Within DFT (PBEsol), Ba2AlTaO6 (barium aluminum tantalate) in Fm-3m, cubic is found to have a static permittivity of 22.8.

Within PBE0@PBE, MgSnO2 in P4mm (at 6 GPa) is found to have a calculated smallest direct gap of 2.974 eV.

In experiments on MnWO4 (P2/c), the volume is 11.58 Å³/atom (diffraction). Within DFT (PBEsol), MnWO4 (manganese tungstate) in Cmmm, orthorhombic (AFM, alternating (001) planes) is found to have a volume of 10.7 Å³ per atom.

Measurements on Pd (Fm-3m) find a band gap of 0 eV (a metal, no gap). Within LDA+SOC, Pd (palladium) is found to have a calculated band gap of 0.00 eV.

Within DFT (PBE), HfVGeO6 in P3m1, trigonal (pressurized to 10 GPa) is found to have a density of states within about 0.2 eV of the Fermi level of 0.515 states/eV per atom, a spin polarisation near the Fermi level of 100 % and a largest spin moment on one atom of 0.990 μB.

TiSi2O6 in C222, orthorhombic (C222 ordered phase, 33% dissimilar pairs) was studied in AM05+U (remark: doubtful: it includes the strain energy of another functional's geometry), where its energy relative to the C222 order with 67% unlike pairs equals 16.92 meV/atom.

Within DFT-LDA, InCrBr3 in P2_1/c, monoclinic is found to have a volume of 25.8 Å³ per atom.

Within MACE-MPA-0 (machine-learned potential), Y3AlSi6N8O6 in Cm, monoclinic is found to have an energy of formation of -2.02 eV per atom.

In the lab, unstrained HfS2 (P-3m1) shows a highest zone-centre phonon of 338 cm⁻¹ (Raman at room temperature). Within PBE+D3(BJ), 1T-hafnium disulfide (+3% biaxial strain parallel to (0001), zero out-of-plane strain) (remark: without LO-TO splitting) is found to have a top optical phonon of 315 cm⁻¹.

Within DFT (PBE), CdMgHg2STe3 in Aem2 is found to have an energy of formation of -0.42 eV per atom.

Within DFT (PBE), LaHf2Zr in Pmm2, orthorhombic is found to have a volume of 26.0 Å³ per atom.

Within PET-OMat-S (machine-learned potential), FeMn2Pt in Pmmm (remark: not the ground state) is found to have a shear modulus (Hill average) of 131.1 GPa, a Young's modulus (Hill average) of 312.5 GPa, a Poisson's ratio (Hill average) of 0.192, a longitudinal speed of sound in a polycrystal of 5.229 km/s, a transverse speed of sound in a polycrystal of 3.230 km/s and an elastic Debye temperature of 464.4 K.